DFT results

crystal  symmetry  system  theory  remark  top zone-centre optical mode [1/cm]  observed
BaSc2NbO6  R32  -  SevenNet-l3i5 (machine-learned potential)  without LO-TO splitting  696  -
Ti3InN  Pm-3m  -  SevenNet-0+D3(BJ) (machine-learned potential)  without LO-TO splitting  338  -
diamond (carbon)  -  (001)-plane biaxial strain: -2%  CHGNet 0.3.0 (machine-learned potential)  without LO-TO splitting  1095  unstrained C (diamond, Fd-3m): highest zone-centre phonon = 1332.3 cm⁻¹ (Raman)
Pd8GeSi7  Cm  -  SevenNet-0 (machine-learned potential)  doubtful: it relaxed to a cell whose proportions differ from the given one's by over 8%; without LO-TO splitting  328  -
Ag2Mg2CO  R3m  -  MACE-MPA-0 (machine-learned potential)  without LO-TO splitting  440  -
Al3As2Sb  Imm2  -  PET-MAD-S 1.6+D3(BJ) (machine-learned potential)  without LO-TO splitting  355  -
α-titanium  -  -  PET-OMAD-S (machine-learned potential)  without LO-TO splitting  228  -
RuCo2NiSi8  C2/m  -  SevenNet-0 (machine-learned potential)  without LO-TO splitting  350  -
hcp nickel  P6_3/mmc  -  PET-OMat-S (machine-learned potential)  without LO-TO splitting  292  -
Na6S5O  P31m  -  DFT (r2SCAN)  without LO-TO splitting  675  -
β-indium monoselenide  P6_3/mmc  (0001)-plane biaxial strain: +0.8%  MACE-MPA-0+D3(BJ) (machine-learned potential)  without LO-TO splitting  218  unstrained InSe (P63/mmc): highest zone-centre phonon = 227 cm⁻¹ (micro-Raman at room temperature)
Li6PBi  P-6m2  +1.5% equibiaxial strain in (0001), other strain components zero  DFT (PBE)  without LO-TO splitting  468  -